Computed values

compound, space group, system, measured, functional, remark, result
HfSnO4, "I-4m2, no. 119", -, -, r²SCAN, -, calculated band gap 3.84 eV
La2TeSeCl2, "Pmm2, no. 25", -, -, LDA, doubtful: it includes the strain energy of another functional's geometry, energy of mixing from LaSeCl and LaTeCl in the Pmmn structure 47.86 meV/atom
HfPd2Cu, "P4/mmm, no. 123", -, -, HSE12s, -, calculated band gap 0.00 eV
ZrAuAl, "P63mc, no. 186", -, -, PET-OMat-S (machine-learned potential), -, bulk modulus 117 GPa
XeF2, "I4/mmm, no. 139", external pressure of 6 GPa, -, HSE06+BSE, -, binding energy of the lowest direct exciton 1.930 eV
HfTi2C3, "P3m1, no. 156", -, -, rev-vdW-DF2, doubtful, hole mass (harmonic mean over directions) 0.905 m_e
SrSe, "R3m, no. 160", -, "SrSe (Fm-3m): smallest direct gap = 4.47 eV (single crystal, optical spectra)", GW (G0W0 from HSE06), -, calculated smallest direct gap 4.125 eV
RhCu, I41/amd, -, -, HSE, -, calculated band gap 0.00 eV
K2PbI4, "C2/m, no. 12", -, -, AM05, -, energy of formation -1.33 eV/atom
Mg3Zn4Te7, "R3m, no. 160", -, -, SevenNet-l3i5 (machine-learned potential), -, bulk modulus 39 GPa
GeSi10C, "P3m1, no. 156", (0001) plane strained biaxially by -3%, -, r²SCAN, -, lowest optical phonon at the zone centre (negative if imaginary) 69.06 cm⁻¹
Ga3B2As5, "R3m, no. 160", -, -, GGA-PBEsol, without LO-TO splitting, top optical phonon 644 cm-1
ordered In0.4Ga0.2Al0.4Sb, "I-4m2, no. 119", -, -, r²SCAN, -, energy of formation -0.24 eV/atom
YZn2AlGa, "F222, no. 22", -, -, r²SCAN, -, density 5.850 g/cm³; mean distance to the nearest neighbour 2.588 Å; mean distance from Ga to its 4 nearest neighbours 2.548 Å; mean distance from Al to its 4 nearest neighbours 2.548 Å
Sr2Ge, "Fm-3m, no. 225", -, Sr2Ge (Pnma): volume = 33.67 Å³/atom (diffraction), HSE, -, volume 37.7 Å³/atom
Tl2HSeBr, "P21/m, no. 11", (001) plane strained biaxially by +1.2%, -, r²SCAN, -, lattice constant a 6.675 Å; lattice constant b 4.892 Å; lattice constant c 9.313 Å; density 6.580 g/cm³; mean distance to the nearest neighbour 2.459 Å; shortest distance from Br to its first shell of neighbours 3.135 Å
Ba4AsSe2Br, "P2/m, no. 10", -, -, PET-MAD-S 1.6+D3(BJ) (machine-learned potential), -, bulk modulus 36 GPa
FeN2, Pnnm, -, -, SevenNet-l3i5 (machine-learned potential), -, volume 7.7 Å³/atom
CdPbTeO6, P312, -, -, r²SCAN, -, energy of formation -1.10 eV/atom
Cs2CdCl2Br2, I4/mmm, -, -, r2SCAN0+SOC, -, calculated smallest direct gap 5.238 eV
Ga3AlB3N7, "R3m, no. 160", -, -, r²SCAN, -, calculated band gap 3.24 eV
Al2SSe2, "C2/m, no. 12", -, -, PET-MAD-S 1.6 (machine-learned potential), -, shear modulus (Hill average) 35.21 GPa; Young's modulus (Hill average) 86.75 GPa; Poisson's ratio (Hill average) 0.232; longitudinal speed of sound in a polycrystal 5.042 km/s; transverse speed of sound in a polycrystal 2.979 km/s; elastic Debye temperature 359.5 K
SnSiO4, Pmn21, -, -, r²SCAN, -, density 5.917 g/cm³; mean distance to the nearest neighbour 1.854 Å; lattice constant a 2.952 Å; lattice constant b 9.064 Å; lattice constant c 4.421 Å; mean distance from the Si site to its 6 nearest neighbours 1.835 Å
CaMgS2, "P4/mmm, no. 123", -, -, r²SCAN, -, energy of formation -2.01 eV/atom
TlAlPAs, "Cm, no. 8", -, -, GGA-PBEsol, -, volume 24.7 Å³/atom
MgTe, "R-3m, no. 166", "ε_biax = +1% in the (0001) plane, all other strains zero", unstrained MgTe (phase not stated): band gap = 3.49 eV, LDA, -, calculated band gap 1.88 eV
Hf5TiS6, "P-62m, no. 189", (0001) plane strained biaxially by -1%, -, GGA-PBEsol, -, calculated band gap 0.00 eV
SnTaGe2, "Pmc21, no. 26", -, -, HSE, -, lowest optical phonon at the zone centre (negative if imaginary) 10.84 cm⁻¹
TiAu2, "P4/nmm, no. 129", -, -, vdW-DF-C09, -, density of states within about 0.2 eV of the Fermi level 0.428 states/eV per atom
LaScTa2O8, "C2, no. 5", "ε_biax = -3% in the (100) plane, all other strains zero", -, GGA-PBEsol, -, lowest optical phonon at the zone centre (negative if imaginary) 97.85 cm⁻¹; mean electronic relative permittivity 5.210; long-wavelength refractive index (mean over directions) 2.283
TiNb2RuN4, "P-3m1, no. 164", -, -, r²SCAN, -, density of states within about 0.2 eV of the Fermi level 0.640 states/eV per atom
PbMgSnTe3, Imm2, -, -, HSE, doubtful: it includes the strain energy of another functional's geometry, energy of formation -0.54 eV/atom